ordered W0.5Mo0.5S2 (space group P-6m2, no. 187), +1.5% uniaxial strain along [0001], other dimensions held; GW (G₀W₀@LDA); calculated band gap 1.4 eV [experimental value: unstrained W0.5Mo0.5S2 (alloy, P63/mmc): band gap 1.4 eV (photoluminescence at ambient conditions)]
PdPt3Ge4 (space group Pm, no. 6); DFT-PBE; energy of formation -0.5 eV per atom
TiNb4VN6 (space group Pmm2, no. 25), at 8 GPa; BLYP; density of states within about 0.4 eV of the Fermi level 0.533 states/eV per atom
PbBi5 (space group P-62m, no. 189), at 6 GPa; DFT-PBE (remark: doubtful); density of states within about 0.2 eV of the Fermi level 0.519 states/eV per atom
MgCu4O5 (space group P63mc, no. 186); SevenNet-l3i5 (machine-learned potential) (remark: doubtful: it relaxed to a cell whose proportions differ from the given one's by over 8%); energy of formation -0.8 eV per atom
Ba2RuTaO6 (space group P4/mmm, no. 123); SevenNet-l3i5 (machine-learned potential); bulk modulus 161 GPa
Hg4Cr2As3I3 (space group Pm, no. 6), -0.75% biaxial strain in the (100) plane; DFT-PBEsol; lattice constant a 7.671 Å; lattice constant b 4.484 Å; lattice constant c 10.44 Å; density 6.992 g/cm³; mean distance to the nearest neighbour 2.569 Å; shortest distance from Hg to its first shell of neighbours 2.511 Å
Pb2SnS3 (space group P-3m1, no. 164); DFT-PBE; elastic constant C44 43.43 GPa; Poisson's ratio (Hill average) 0.257; longitudinal speed of sound in a polycrystal 3.771 km/s; transverse speed of sound in a polycrystal 2.156 km/s; elastic Debye temperature 239.4 K